- In4Ga2As5Sb [No. 1], V_As^× (site 1 of 5), 24-atom host supercell, chemical potentials taken from the elemental phases: PET-OMat-S (machine-learned potential) E_f 2.19 eV
- WRu3Si2 [No. 123], V_Ru^× (13-fold site), 24 atoms per supercell: rev-vdW-DF2 N(E) within ~0.4 eV of EF 0.467 states/eV per atom
- ZnGa2S2TeSe [No. 1]: PET-OMat-S (machine-learned potential) ΔEf -0.60 eV/atom
- 2×2×2 charge-density-wave TiSe2: rev-vdW-DF2 V/N 21.4 Å^3/atom [measured: TiSe2 (P-3m1): volume 21.60 Å³/atom (diffraction)]
- YTaIr2Sb2 [No. 31]: r2SCAN+rVV10 (remark: doubtful: it includes the strain energy of another functional's geometry) ΔEf -0.88 eV/atom
- NbPtGe(001) [No. 62], film thickness 11.2 Å: optB88-vdW (remark: doubtful: it includes the strain energy of another functional's geometry) surface formation energy 1.76 J m-2
- Zr2Ta2WC5 [No. 12], H_i^×, 30 atoms per supercell: r2SCAN-L N(E) within ~0.4 eV of EF 0.298 states/eV per atom
- Fe5Co3B8 [No. 8], Pd_Co (site 1 of 2), 1 in every 6 substituted: SevenNet-0 (machine-learned potential) ΔE_sub 1.70 eV
- KNaEuNbO5(100) [No. 129], film thickness 8.5 Å: PBEsol mean NN distance 2.075 angstrom, geometric slab thickness excluding atomic radii 9.400 angstrom, shortest interatomic distance 1.795 angstrom
- Li2BeSn [F-43m]: HSEsol theoretical electronic band gap 0.30 eV
- LaAl2Si2 [No. 139], V_Al^×, 45-atom host supercell, chemical potentials taken from the elemental phases: HSE06 (remark: doubtful: it includes the strain energy of another functional's geometry) E_f -0.13 eV
- SnZnGe2O6 [R3], neutral Sn vacancy, 40-atom cell: PBEsol N(E) within ~0.4 eV of EF 0.043 states/eV per atom
- ordered W0.5Mo0.5S1.5Se0.5 [No. 26], Sb_S (site 3 of 3), 1 in every 12 substituted: HSE06+D3(BJ) (remark: doubtful: it includes the strain energy of another functional's geometry) ΔE_sub 2.93 eV
- K2TlGaF6 [No. 148], Se_F, 1 in every 18 substituted: PBEsol theoretical widest gap in the density of states around EF 3.119 eV, theoretical ε(lowest unoccupied) − ε(highest occupied) 0.224 eV
- Ti4Co(100) [No. 87], film thickness 3.5 Å: HSE06 (remark: doubtful: it includes the strain energy of another functional's geometry) surface formation energy 2.24 J m-2
- LiNi2IO6 [No. 146], V_O^× (4-fold site), 40 atoms per supercell: HISS theoretical widest gap in the density of states around EF 1.698 eV, theoretical ε(lowest unoccupied) − ε(highest occupied) 1.698 eV, total spin magnetic moment of the cell 0.000 μB, largest on-site spin moment 1.732 μB
- NbRu6Al5 [No. 12], Pb_Al (site 3 of 3), 1 in every 10 substituted: r2SCAN+rVV10 N(E) within ~0.4 eV of EF 0.576 states/eV per atom
- BaTiP2S8 [No. 147]: evGW0@PBEsol theoretical widest gap in the density of states around EF 2.074 eV, theoretical ε(lowest unoccupied) − ε(highest occupied) 2.074 eV
- rutile VO2 [P42/mnm], (101) surface, 7.2 Å film: r2SCAN surface formation energy 1.05 J m-2
- Rb2TiF5 [No. 123], Br_F (2-fold site), 1 in every 20 substituted: r2SCAN average bond length at the dopant site (2 nearest neighbors) 2.660 angstrom, relative change in mean atomic volume 10.04 %
- Bi2Pd [No. 205], Sn_Bi, 1 in every 16 substituted: r2SCAN N(E) within ~0.4 eV of EF 0.460 states/eV per atom
- RhZn2Al6(10-10) [No. 189], film thickness 12.3 Å: r2SCAN N(E) within ~0.2 eV of EF 0.328 states/eV per atom
- ordered CoSeBr0.75Cl0.25 [No. 1]: rVV10 (remark: doubtful: it relaxed to a cell whose proportions differ from the given one's by over 8%) mh* (harmonic average over directions) 1.690 mₑ, Hill shear modulus 19.76 GPa, Hill-averaged Young's modulus 50.69 GPa, maximum zone-centre phonon frequency ω_max of the modelled cell 280.7 cm⁻¹, mixing energy relative to CoSeBr and CoSeCl in the C2/m structure 1.988 meV per atom, Hill-averaged Poisson ratio 0.283
- CaAuAl [No. 62], V_Ca^×, 24-atom host supercell, chemical potentials taken from the elemental phases: HSE06 (remark: doubtful: it includes the strain energy of another functional's geometry) E_f 2.42 eV